When BaCu2Se2 (Pnma) is measured, the optical gap is 1.8 eV (roughly, at room temperature, by optical transmission and diffuse reflectance, on a polycrystal).
Q: What does DFT-PBEsol give for orthorhombic BaCu2Se2?
A: The calculated smallest valence-to-conduction band gap at the same k-point is 0.537 eV.